Computed values

HSE06+D3 run on Pb3CrO6 [Cmc21] finished: highest vibration at Γ, without the longitudinal shift, in HSE06 = 979 cm⁻¹, scattering efficiency of the strongest Raman line above 50 cm⁻¹ in HSE06 = 1100.8 10⁻⁹ per cm and steradian, share of the strongest Raman line in the spectrum's area, in HSE06 = 23 %, scattering efficiency of all the Raman lines above 50 cm⁻¹, longitudinal ones aside, in HSE06 = 4723.8 10⁻⁹ per cm and steradian, frequency of the strongest Raman line in HSE06 = 911 cm⁻¹
r2SCAN+rVV10 run on Sc₃N₂S(10-12) slab [P-3m1, #164] finished: work function = 2.45 eV
HSEsol run on NaMgPS₄ [I-4, #82] finished: volume = 25.3 Å³/atom
HSE06 run on Mg₂In₂SeS₄ [P-3m1, #164] finished: calculated band gap = 1.34 eV
r2SCAN+rVV10 run on Mg3In2Se6 [R3] finished: shear modulus = 15 GPa, Young's modulus = 40 GPa
AMSET without the carriers' screening of phonons (r2SCAN's bands fitted to HSE06's, with spin-orbit coupling) run on Ag₂GaBS₄ [I-4, #82] finished: share of polar phonons in the pure crystal's scattering of holes at 600 K = 87 %, ratio of the best axis's peak power factor with holes at 600 K by AMSET to the worst axis's at that doping = 4.0, peak power factor with holes at 600 K by AMSET along the best axis = 17.2 μW/(cm K²), conductivity with 10¹⁹ holes per cm³ at 600 K by AMSET = 8 S/cm, mobility with 10¹⁹ holes per cm³ at 600 K by AMSET = 5 cm²/(V s)
r2SCAN run on Th₃Si₂ [P4/mbm, #127] finished: shear modulus = 52 GPa, Young's modulus = 132 GPa
Meep, on r2SCAN with the gap of HSE06 run on Ga₂SiTe [I-42d, #122] finished: wire-grid extinction ratio at 248 nm = 32.8 dB, wire-grid transmittance at 248 nm = 51 %
AMSET without the carriers' screening of phonons (r2SCAN's bands fitted to HSE06's, with spin-orbit coupling) run on Zn₂GeS₄ [I-42m, #121] finished: mobility of electrons at 300 K by AMSET = 137 cm²/(V s), peak power factor with electrons at 300 K by AMSET = 2.2 μW/(cm K²), Seebeck coefficient with 10¹⁹ electrons per cm³ at 300 K by AMSET = -144 μV/K, peak figure of merit with electrons at 300 K for an assumed lattice = 0.06, mobility of electrons at 300 K by AMSET along the second-best axis = 142 cm²/(V s), rate at which polar phonons scatter electrons in the pure crystal at 300 K = 41.5 per ps
r2SCAN run on Cd₃Se₂S [Cmc2₁, #36] finished: bulk modulus = 54 GPa
r2SCAN run on BiCu3Mn4O12 [Im-3] finished: largest atomic moment = 2.73 μB, magnetisation = 0.60 T, size of the spin polarisation at Fermi level = 100 %, lead of parallel spins over the best other order = -74 meV per magnetic atom
r2SCAN run on HfZr₃C₄ [Pm-3m, #221] finished: energy of formation = -1.02 eV/atom
Meep, on r2SCAN with the gap of VASP's G₀W₀@r2SCAN run on MnBO3 [C2/c], gap: G0W0, wavelength: 193, period: 100, width: 30, height: 150 finished: wire-grid extinction ratio at 193 nm = 32.1 dB, wire-grid transmittance at 193 nm = 30 %
Boltzmann equation in r2SCAN+U run on ZrV₂O₄ [Cmmm, #65], temperature: 300 finished: mean width of the phonons, as a share of their frequency, in r2SCAN+U at 300 K = 1.5 %, share of the lattice thermal conductivity that is tunnelling between modes at 300 K by the Boltzmann equation in r2SCAN+U = 1.00 %
r2SCAN+rVV10 run on PdSn4 [Ccce] finished: net moment = 0.00 μB/atom
HSE06 run on calcite-type ZnCO₃ finished: calculated least direct gap = 6.82 eV
r2SCAN run on Ti₅Zn₂Al [I4/mmm, #139] finished: bulk modulus = 114 GPa
r2SCAN run on Dy₂O₂(CN₂) [P-3m1, #164] (remark: 4f moments left out) finished: net moment = 0.00 μB/atom
PBEsol, with independent particles run on La₄PdCu₃ [Pmm2, #25], gap: HSE06, wavelength: 365, period: 100, width: 30, height: 150 finished: film's refractive index n at 365 nm = 2.10, film's extinction coefficient k at 365 nm = 2.47
HSE06 run on Cd3Te2S [P3m1] finished: calculated least direct gap = 0.99 eV
r2SCAN run on Pd₁₃Te₂ [C2/m, #12] finished: width of the hyperbolic range of photon energy = 0.00 eV, chroma C* = 5.9, lightness L* = 84, redness a* = 0.00, yellowness b* = 6, least plasma energy over polarisations = 2.95 eV
r2SCAN run on TiNbSbO₆ [Cc, #9] finished: bulk modulus = 111 GPa
ensemble Monte Carlo (on r2SCAN's valleys corrected by HSE06, with an input set by hand) run on InSbTe3 [R3m], bands: hse06, direction: fastest, kelvin: 300, field: 100, length: 50, deformation: 0.5 (remark: with an input chosen by hand) finished: maximum drift velocity of electrons = 0.591 10⁷ cm/s, field at which electrons reach 90% of their maximum velocity = 15 kV/cm, electron mobility along the field by Monte Carlo = 480 cm²/(V s)
r2SCAN run on AgZn2InPo4 [I-4] finished: volume = 34.4 Å³/atom
r2SCAN run on Ba₂YCu₂CoO₇ [Pmmm, #47] finished: largest atomic moment = 2.01 μB, magnetisation = 0.00 T, size of the spin polarisation at Fermi level = 0.00 %, lead of parallel spins over the best other order = -8 meV per magnetic atom
r2SCAN run on Pd4Au [Immm] finished: spin polarisation of the current, negative for the minority spin = 20 %, lowest plasma frequency of any direction = 5.16 eV, highest plasma frequency of any direction = 5.87 eV, resistivity times mean free path = 8.7 10⁻¹⁶ Ω m², resistivity times mean free path, along the best axis = 7.1 10⁻¹⁶ Ω m², resistivity times mean free path, along the worst axis = 10.1 10⁻¹⁶ Ω m²
r2SCAN run on Ga₄SnSb₂Te [I-4, #82] finished: energy of formation = -0.21 eV/atom
r2SCAN+rVV10 run on stannite-type Cu₂MgSnSe₄ finished: bulk modulus = 62 GPa
HSE06 run on InGeS [R-3m, #166] finished: calculated band gap = 1.05 eV
r2SCAN run on rutile-type FeF₂ finished: volume = 12.0 Å³/atom; vs experiment: volume 12.17 Å³/atom (diffraction)
perturbation theory (r2SCAN) run on stannite-type Cu₂ZnSiTe₄ finished: electronic permittivity, as AMSET was given it = 11.1
r2SCAN run on MgZn₃O₄ [Cm, #8] finished: lattice thermal conductivity along a at 300 K by the Boltzmann equation in r2SCAN = 26.59 W/(m K), lattice thermal conductivity along b at 300 K by the Boltzmann equation in r2SCAN = 31.93 W/(m K), lattice thermal conductivity along c at 300 K by the Boltzmann equation in r2SCAN = 26.35 W/(m K), free path beyond which half of the heat is carried at 300 K by the Boltzmann equation in r2SCAN = 117.8 nm, mean lattice thermal conductivity with one isotope of each element at 300 K by the Boltzmann equation in r2SCAN = 30.49 W/(m K), share of the heat-carrying phonons' scattering that is by four-phonon collisions at 300 K by the Boltzmann equation in r2SCAN = 8.3 %